r2SCAN gives Sc5AuAl4 [P4/mmm] a formation energy of -0.56 eV/atom. Measurements on undoped ZnSiAs2 (I-42d) find a band gap of 1.7 eV. r2SCAN predicts that a hafnium atom occupying a zinc lattice site in chalcopyrite zinc silicon arsenide (doped with 10% hafnium) has a computed widest gap near the Fermi level of 0.875 eV and a computed gap between filled and empty levels of 0.227 eV. PET-OMAD-S (machine-learned potential) predicts that Sc3Ru2PdIn3 [P-62m] has a volume of 18.5 Å³/atom. r2SCAN gives BaSrFe$_{2}$Rh$_{2}$P$_{4}$ [C222] a density of states within about 0.4 eV of the Fermi level of 0.396 states/eV per atom, a shear modulus (Hill average) of 55.97 GPa, a Young's modulus (Hill average) of 141.2 GPa, an energy of mixing from BaFeRhP2 and SrFeRhP2 in the I-4m2 structure of 7.769 meV/atom, a Poisson's ratio (Hill average) of 0.262 and a longitudinal speed of sound in a polycrystal of 5.351 km/s. r2SCAN+D3(BJ) predicts that a 2D form of MoSSe [R3m] (1 layer thick) has a cleavage energy of 0.45 J/m2. PBEsol gives ordered Ga$_{0.8}$Al$_{0.2}$As [Cm] a volume of 23.0 Å³/atom. PBEsol predicts that TiTa$_{2}$Si$_{2}$ [P4/mbm] has an elastic constant C33 of 335.1 GPa, an elastic constant C44 of 158.5 GPa, a Poisson's ratio (Hill average) of 0.228, a longitudinal speed of sound in a polycrystal of 6.153 km/s, a transverse speed of sound in a polycrystal of 3.653 km/s and an elastic Debye temperature of 486.6 K. r2SCAN predicts that TiRu$_{6}$Al$_{5}$ [Cmmm] has a computed band gap of 0.00 eV. r2SCAN gives a gold atom occupying a vanadium lattice site in orthorhombic CaVO$_{3}$ [Pnma] (on 1 of 8 sublattice sites) a density of states within about 0.4 eV of the Fermi level of 0.306 states/eV per atom. HSE06 gives Na$_{2}$LiNb$_{3}$Rh$_{3}$In$_{3}$ [Imm2] a formation energy of -0.23 eV/atom. PBEsol gives Sc$_{6}$Rh$_{5}$Ge [Immm] a formation energy of -0.93 eV/atom. HSE06 gives the (001) face of TiNiCu$_{2}$ [P4/nmm] (10.4 Å slab) (remark: doubtful: it includes the strain energy of another functional's geometry) a surface energy of 1.98 J/m2. HSE06 gives the (11$\bar{2}$0) face of Mn$_{4}$AlC$_{2}$As [P$\bar{6}$m2] (7.3 Å slab) a computed band gap of 0.00 eV. HSE06 predicts that Pb substituting for Li (site 2 of 3) in Li3NbO4 [P2/c] (1 in 12) has a computed widest gap near the Fermi level of 1.908 eV, a computed gap between filled and empty levels of 1.908 eV, a net spin moment of the cell of 1 μB and a largest spin moment on one atom of 0.512 μB. PBEsol predicts that Cr substituting for Ca in CaF2 [Fm-3m] (1 in 8) has a substitution energy of 6.23 eV. PBEsol predicts that the (110) face of CaPb [P4/mmm] (15.1 Å slab) has a work function of 3.05 eV. PET-OMat-S (machine-learned potential) predicts that a neutral titanium interstitial in Ti$_{10}$Ga$_{3}$As$_{3}$ [P$\bar{6}$2m] (pure-element reservoirs, 48-atom supercell) has a formation energy of 2.15 eV. r2SCAN predicts that the (100) face of FeIr$_{2}$ [C2/m] (9.3 Å slab) (remark: not the ground state) has a density of states within about 0.2 eV of the Fermi level of 0.989 states/eV per atom, a spin polarisation near the Fermi level of -2.08 % and a largest spin moment on one atom of 3.205 μB. SevenNet-l3i5 (machine-learned potential) predicts that a neutral Cs vacancy in CsCu4S3 [P4/mmm] (32-atom cell, from the pure elements) has a formation energy of 2.19 eV. PBEsol predicts that the (100) surface of Cs3AuGe4 [Pmmn] (10.7 Å film) has a computed smallest direct gap of 0.312 eV. r2SCAN predicts that a film, in (10$\bar{1}$1) orientation, of Ta$_{7}$Cr$_{6}$ (about 8 Å thick, with iron in place of the outermost chromium) (remark: doubtful) has a work function of 4.19 eV. HSE06 predicts that a cadmium atom occupying a chromium lattice site in Na$_{3}$CrH$_{6}$ [R$\bar{3}$] (on 1 of 7 sublattice sites) has a computed widest gap near the Fermi level of 2.748 eV, a computed gap between filled and empty levels of 0.000 eV, a net spin moment of the cell of 17 μB and a largest spin moment on one atom of 2.358 μB. PBEsol predicts that a (111) film of V (about 8 Å thick, with W for the outermost V) has a mean distance to the nearest neighbour of 2.440 Å, a height between the outermost atoms of 6.340 Å and a distance from a replaced site to the nearest atom of the rest of the film of 2.375 Å. PBEsol predicts that the (110) face of GaSn$_{2}$Sb [I$\bar{4}$2d] (6.7 Å slab) has a surface energy of 0.57 J/m2. HSE06 gives the (101) face of Rb$_{2}$TeBr$_{4}$I$_{2}$ [I4/m] (6.4 Å slab) a computed smallest direct gap of 2.955 eV. optB86b-vdW predicts that silicon replacing nitrogen (SiN) in orthorhombic Li7AuN2 [No. 65] (1 in every 12 substituted) (remark: doubtful: the moment doesn't fit the electron count, so bands are partly filled on this k-mesh) has a net spin moment of the cell of 0.625 μB and a largest spin moment on one atom of 0.043 μB. HSE06 predicts that a neutral Ge vacancy (9-fold site) in Y2Sc4Ge3O2 [I4/mmm] (33-atom cell) has a density of states within about 0.4 eV of the Fermi level of 0.462 states/eV per atom. SevenNet-0 (machine-learned potential) predicts that the (10$\bar{1}$0) face of Sc$_{4}$PtNi$_{2}$Au [R$\bar{3}$m] (6.6 Å slab) has a surface energy of 1.06 J/m2. r2SCAN predicts that a (010) film of MgCdZn3Te5 (about 9 Å thick (on the ordered crystal's own axes), with Se for the outermost Te) has an electron affinity of 3.62 eV. HISS predicts that a neutral Au-on-La antisite in Ba3LaAu4 [P4/mmm] (32-atom cell) has a density of states within about 0.4 eV of the Fermi level of 0.640 states/eV per atom. PBEsol gives La$_{3}$Pd$_{5}$Si [C2/m] a density of states within about 0.4 eV of the Fermi level of 0.530 states/eV per atom. HSE06 predicts that a neutral copper interstitial defect in Zn$_{3}$InFeO$_{6}$ [R3m] (33-atom supercell) (remark: not the ground state) has a density of states within about 0.4 eV of the Fermi level of 0.040 states/eV per atom, a spin polarisation near the Fermi level of -36.79 %, a net spin moment of the cell of 10.22 μB and a largest spin moment on one atom of 3.757 μB.